Simulation summary

HSE06+D3 gives stibnite-type Bi2S3 a computed band gap of 2.1 eV. Measurements on it find a band gap of 1.3 eV (298 K).
SevenNet-l3i5 (machine-learned potential) gives BaGa2Ge2 [P-3m1] a volume of 26 A^3/atom.
hybrid DFT (HSE06) gives the AcHO2(100) surface [P21/m] (4.3 Å thin film) a computed Eg^dir of 4.326 eV.
BLYP predicts that Pb2TeO5 [P-1] has a computed largest Eg near the Fermi energy of 1.758 eV and a computed electronic gap between occupied and empty levels of 1.758 eV.
DFT-PBEsol gives P(S) in HfS2 [I41/amd] (on 1 of 16 sublattice sites) (remark: doubtful) a total spin moment ms of the cell of 0.225 Bohr magnetons and a largest local spin magnetic moment μ_spin of 0.057 Bohr magnetons.
DFT (r2SCAN) predicts that Ca2GaSi [Amm2] has a length of lattice vector a of 4.085 Å, a unit-cell edge length b of 4.445 Å, a lattice parameter c of 11.03 Å, a ρ of 2.951 g/cm^3, a mean nearest-neighbour (NN) spacing of 2.825 Å and a smallest interatomic separation of 2.526 Å.
r2SCAN+rVV10 predicts that a sheet of TlOCl has an IP of 7.8 eV.
DFT-PBEsol gives the Ca2LaIr(100) surface [Pnma] (3.8 Å thin film) a work function Φ of 2.7 eV.
r2SCAN+D3(BJ) gives La2Rh2Zn [C2/c] a volume of 22 A^3/atom.
HSE03 gives the Ca2CuFeO3Se(100) surface [P4/nmm] (7.6 Å thin film) a largest local spin magnetic moment μ_spin of 3.996 Bohr magnetons.
DFT (r2SCAN) predicts that Pb substituting for Ni in NiO [R-3m] (1 in 14) has a total spin moment ms of the cell of 2 Bohr magnetons and a largest local spin magnetic moment μ_spin of 1.606 Bohr magnetons.
hybrid DFT (HSE06) gives Ga(Al) (site 2 of 5) in InAl5P2Sb4 [Cm] (with 6.67% gallium) a length of lattice vector a of 18.51 Å, a unit-cell edge length b of 4.235 Å, a lattice parameter c of 8.495 Å, a mean dopant-site bond length (CN = 4) of 2.596 Å and a volumetric strain based on volume per atom of -0.010 %.
DFT-PBEsol predicts that the (0001) surface of Co3Ga2Al2 [R-3m] (12.8 Å film) has a surface energy per unit area of 1.6 J/m^2.
r2SCAN-L predicts that BaSbAs [P21/m] (remark: doubtful: it includes the strain energy of another functional's geometry) has an enthalpy of formation of -0.9 eV atom⁻¹.
rev-vdW-DF2 gives α-SnO [P4/nmm] a volume of 18 A^3/atom. Measurements on SnO (P4/nmm) find a volume of 17.46 Å³/atom (diffraction).
r2SCAN+D3(BJ) gives Ba(Cs) in Cs2Li2HfSe4 [C222] (on 1 of 8 sublattice sites) a computed largest Eg near the Fermi energy of 2.521 eV and a computed electronic gap between occupied and empty levels of 0.243 eV.
DFT (r2SCAN) predicts that the (001) surface of NiSiO3 [C2/c] (4.9 Å film) has a largest local spin magnetic moment μ_spin of 1.683 Bohr magnetons.
DFT-PBEsol gives FrMnF3 [Pm-3m] a computed largest Eg near the Fermi energy of 3.028 eV and a computed electronic gap between occupied and empty levels of 3.028 eV.
MVS gives Nb3AsS6 [P21/m] a N(E) within ~0.4 eV of EF of 0.434 states/eV per atom.
r2SCAN+D3(BJ)-ATM+SOC predicts that Mg3WN3 [Cmcm] has an enthalpy of formation of -0.8 eV atom⁻¹.
DFT-PBEsol gives Ni2Zn3Ge [Fd-3m] an enthalpy of formation of -0.3 eV atom⁻¹.
hybrid DFT (HSE06) predicts that Au(Mo) in MoP2 [Cmc21] (on 1 of 12 sublattice sites) has a substitutional energy of 4.5 eV.
DFT (LDA) gives the (11-20) surface of CaIrGaAl [R3m] (8.5 Å film) (remark: doubtful: it includes the strain energy of another functional's geometry) a surface energy per unit area of 1.4 J/m^2.
WC predicts that the PtCuGa4(101) surface [P4/mmm] (10.1 Å thin film) has a computed band gap of 0.0 eV.
DFT (LDA) predicts that KGeTe3 [P-1] has an enthalpy of formation of -0.4 eV atom⁻¹.
HISS gives the (110) surface of TaTe2Br2 [C2/m] (11.1 Å film) (remark: doubtful: it includes the strain energy of another functional's geometry) a surface energy per unit area of -0.1 J/m^2.
PET-OMat-S (machine-learned potential) predicts that CoPtNi3 [R3m] has a volume of 12 A^3/atom.
DFT-PBEsol gives V(Se)^0 (site 3 of 3) in HgZn5Se3Te3 [P3m1] (36 atoms per supercell, pure elements as reference) a formation energy E_f of 1.7 eV.
DFT (r2SCAN) predicts that Hf10Ga6C [P-31m] has a volume of 18 A^3/atom.
SG4 gives the Ge3O4(010) surface [Pbam] (20.9 Å thin film) an IP of 5.5 eV.
DFT-PBEsol gives the Li2BaSiTe4(100) surface [I-42m] (11.2 Å thin film) an electron affinity χ of 4.3 eV.
DFT (r2SCAN) predicts that VTaC2 [C2/m] has a smallest interatomic separation of 2.074 Å.